Simulation summary

Calculations on beta-silicon nitride with non-SCC DFTB (tight binding) yield an atomic volume of 10 Å³/atom. In experiments on it, the volume is 10.39 Å³/atom (150 K, diffraction).